Calculated properties

Measurements on Pd (Fm-3m) find a shear modulus of 43 GPa (polycrystal, 298 K, coarse-grained, ultrasonic), a Young's modulus of 117 GPa (99.5% purity), a C11 of 234.1 GPa (0 K, adiabatic) and a C12 of 176 GPa (fcc, 298 K).
Q: What does DFT (LDA) give for fcc Pd?
A: The density of states within about 0.2 eV of the Fermi level is 2.061 states/eV per atom, the mean Fermi velocity is 3.034 10⁵ m/s, the shear modulus (Hill average) is 59.53 GPa, the Young's modulus (Hill average) is 164.7 GPa, the elastic constant C11 is 275.4 GPa and the elastic constant C12 is 213.9 GPa.

Q: What does DFT-r2SCAN give for trigonal BeMn₂S₂Se [P3m1] (remark: not the ground state)?
A: The volume is 20.6 Å³/atom.

Q: What does PBE+D3(BJ) give for trigonal Bi₆Te₅Se [P3m1] (-1% (0001) biaxial strain)?
A: The energy relative to the unstrained cell is 1.364 meV/atom and the mean in-plane stress, positive in tension is -0.670 GPa.

When BN (P-6m2) is measured, the optical gap is 6.04 eV (deep-UV cryogenic micro-photoluminescence of the exciton).
Q: What does PBE0@PBE give for hexagonal BN [P6̄m2]?
A: The theoretical band gap is 6.36 eV.

Task: estimate the MACE-MPA-0 (machine-learned potential) result for tetragonal SrCaPb₂O₆ [I4̄2m] (constrained to the SrCaSn₂O₆ lattice) (remark: without LO-TO splitting).
Answer: highest zone-center phonon 783 cm-1

Task: estimate the r2SCAN+rVV10 result for monoclinic Si₄CSn₃ [Pm] (at a pressure of 2 GPa).
Answer: volume 21.3 Å³/atom

When unstrained ZnSiAs2 (I-42d) is measured, the band gap is 1.7 eV.
Q: What does DFT-PBEsol give for chalcopyrite ZnSiAs₂ (-2% (001) biaxial strain)?
A: The theoretical band gap is 1.02 eV.

Task: estimate the DFT-PBEsol result for TiPtNi2Si4 [Pm] (+1.6% biaxial strain in the (001) plane).
Answer: density of states within about 0.2 eV of the Fermi level 0.361 states/eV per atom